Formula  Space group  Case  Theory  Remark  Result  expt.
Ni4CaSb2 (001) surface  P42/mnm  t_film = 9.8 Å  optB88-vdW  doubtful: it includes the strain energy of another functional's geometry  surface energy γ 1.5 J m-2  -
ZrSiO4 (zirconium silicate)  I41/amd  Pd_Zr, 1/6 substitution  LDA  -  calculated largest gap near E_F 2.811 eV; calculated highest occupied to lowest unoccupied eigenvalue gap 0.338 eV  undoped ZrSiO4 (I41/amd): band gap = 7.1 eV (estimate from synchrotron-excited luminescence spectra)
PtY2Si3  P6/mmm  Au_Pt, 1/4 substitution  LDA  -  density of electronic states g(E) within roughly 0.4 eV on either side of the Fermi level 0.337 states/eV per atom  -
NbCo6Al5  Cmmm  neutral Nb-on-Al antisite (site 3 of 3), 36-atom cell  GGA-PBEsol  -  density of electronic states g(E) within roughly 0.4 eV on either side of the Fermi level 0.570 states/eV per atom; DOS spin polarization near E_F 25.52 %; total spin moment per cell 7.747 μ_B; largest on-site spin moment 0.512 μ_B  -
Pt3S2Se2Te2  C2/m  (001) surface, 17.4 Å film  HSE06  -  work function Φ 5.2 eV  -
AgAu5  Cmmm  -  r²SCAN+D3(BJ)  -  mean atomic volume 17 A^3/atom  -
Mg4Zn4S5Te3  P3m1  Bi substituting for Te (site 3 of 3), 1 in 9  r²SCAN+D4  -  substitution energy 2.4 eV  -
ZnBeS2  -  thin (010)-oriented layer, thickness ≈ 12 Å, indexed as {10-10} in the underlying hexagonal cell, Te substituted for the outermost S  r²SCAN  -  valence band maximum below the vacuum level 4.4 eV  -